Calculated properties

DFT-PBEsol run on AlNaSe₂ (I-42d) (remark: without LO-TO splitting) finished: highest phonon wavenumber at q = 0 (without LO–TO splitting) = 377 cm⁻¹
r²SCAN+D3(BJ) run on C₃H₅N₃O₄ (Cc) (remark: without LO-TO splitting) finished: highest phonon wavenumber at q = 0 (without LO–TO splitting) = 3332 cm⁻¹ [measured: highest zone-centre phonon 3142 cm⁻¹ (infrared)]
DFT-PBEsol run on Cu₂Ta (Immm) (remark: without LO-TO splitting) finished: highest phonon wavenumber at q = 0 (without LO–TO splitting) = 214 cm⁻¹
DFT-PBEsol run on Au₂Ta₂C (R-3m) (remark: without LO-TO splitting) finished: highest phonon wavenumber at q = 0 (without LO–TO splitting) = 684 cm⁻¹
PET-OMAD-S (machine-learned potential) run on Zn₃Cu₄ (Immm) (remark: without LO-TO splitting) finished: highest phonon wavenumber at q = 0 (without LO–TO splitting) = 221 cm⁻¹
DFT-PBEsol run on AlRuMo (P-6m2) (remark: without LO-TO splitting) finished: highest phonon wavenumber at q = 0 (without LO–TO splitting) = 391 cm⁻¹
DFT-PBEsol run on AuCs (Pm-3m), at 2 GPa (remark: without LO-TO splitting) finished: highest phonon wavenumber at q = 0 (without LO–TO splitting) = 74 cm⁻¹
DFT-HSE06 run on Al₂WZr₂ (P4/mbm) (remark: without LO-TO splitting) finished: highest phonon wavenumber at q = 0 (without LO–TO splitting) = 450 cm⁻¹
MACE-MPA-0 (machine-learned potential) run on Ag₃NiRh₂ (C2/m) (remark: without LO-TO splitting) finished: highest phonon wavenumber at q = 0 (without LO–TO splitting) = 195 cm⁻¹
HSE06+D3 run on CS₂ (Pnma), at 2 GPa (remark: without LO-TO splitting) finished: highest phonon wavenumber at q = 0 (without LO–TO splitting) = 1579 cm⁻¹ [measured: CS2 (Cmce) at ambient pressure: highest zone-centre phonon 1530 cm⁻¹ (ATR infrared)]
DFT-PBEsol run on CrLiRb₂I₆ (P-3m1) (remark: without LO-TO splitting) finished: highest phonon wavenumber at q = 0 (without LO–TO splitting) = 281 cm⁻¹
rVV10 run on WSnS₄ (R3m) (remark: without LO-TO splitting) finished: highest phonon wavenumber at q = 0 (without LO–TO splitting) = 387 cm⁻¹
MACE-MPA-0 (machine-learned potential) run on BiNa₂RbCs₃As (P3m1) (remark: without LO-TO splitting) finished: highest phonon wavenumber at q = 0 (without LO–TO splitting) = 130 cm⁻¹
PET-OMat-S (machine-learned potential) run on CaAuBi (P4/nmm) (remark: without LO-TO splitting) finished: highest phonon wavenumber at q = 0 (without LO–TO splitting) = 159 cm⁻¹
SevenNet-l3i5 (machine-learned potential) run on B1 InN, -2.4% biaxial strain in the (001) plane, other dimensions held (remark: without LO-TO splitting) finished: highest phonon wavenumber at q = 0 (without LO–TO splitting) = 348 cm⁻¹ [measured: InN (F-43m): highest zone-centre phonon 457 cm⁻¹ (film, Raman scattering)]
MACE-MPA-0 (machine-learned potential) run on CoReAs2 (P63/mmc) (remark: without LO-TO splitting) finished: highest phonon wavenumber at q = 0 (without LO–TO splitting) = 220 cm⁻¹